formula & symmetry & system & method & remark & result & measured \\
\hline
InAl5N3As3 & P3m1 & at 4 GPa & DFT (LDA) & - & density of states within about 0.4 eV of the Fermi level 0.221 states/eV per atom & - \\
alpha-quartz GeO$_{2}$ & P3$_{2}$21 & - & MACE-MPA-0 (machine-learned potential) & without LO-TO splitting & top optical phonon 851 cm-1 & highest zone-centre phonon = 960 cm⁻¹ (Raman) \\
trigonal MoWS$_{3}$Se & P3m1 & - & DFT (LDA) & doubtful: it includes the strain energy of another functional's geometry & energy of formation -0.97 eV/atom & - \\
cubic Sr$_{2}$ZrTiO$_{6}$ & Fm$\bar{3}$m & uniaxial [001] strain of -1% & DFT-r2SCAN & - & volume 13.0 Å³/atom & - \\
In4P3As & Amm2 & - & MACE-MPA-0+D3(BJ) (machine-learned potential) & - & bulk modulus 69 GPa & - \\
orthorhombic Cd$_{3}$MgZnSeTe$_{4}$ & C222 & - & DFT-PBE & - & mean electron mass 0.09 m_e & - \\
3C-SiC & - & (111) biaxial strain, ε = +0.5% & Tersoff (force field) & without LO-TO splitting & top optical phonon 985 cm-1 & unstrained SiC (3C (zinc blende), F-43m): highest zone-centre phonon = 797.5 cm⁻¹ (292 K, FTIR reflectance) \\
orthorhombic Hf$_{3}$Si$_{3}$N$_{8}$ & Imm2 & pressurized to 4 GPa & DFT-r2SCAN & - & mean electron mass 0.56 m_e & - \\
PbSi5C6 & P3m1 & -0.8% biaxial strain in the (10-10) plane & GFN1-xTB (tight binding) & - & volume 12.0 Å³/atom & - \\
GeBi2Te4 & - & sheet, +3% biaxial strain in its plane & PET-MAD-S 1.6 (machine-learned potential) & - & energy relative to the unstrained cell 10.38 meV/atom; mean in-plane stress, positive in tension 2.279 N/m & - \\
orthorhombic Si$_{2}$GeO$_{6}$ & C222 & (001) biaxial strain, ε = +3% & HSE06@PBE & - & calculated smallest direct gap 6.372 eV & - \\
monoclinic Cd$_{2}$HgF$_{6}$ & C2/m & - & DFT (LDA) & - & mean electron mass 0.34 m_e & - \\